Simulation summary

crystal & space group & case & functional & remark & result & observed \\
\hline
dreyerite (BiO$_4$V) & - & +4.5% uniaxial strain along [001] & r2SCAN & without LO-TO splitting & highest-frequency Γ mode without LO–TO splitting 870 cm⁻¹ & unstrained BiO4V (I41/amd): highest zone-centre phonon 858 cm⁻¹ (Raman) \\
rhombohedral FeLiO$_3$ & No. 148 & - & HSE06 & - & magnetization M 0.0 μ_B/atom & - \\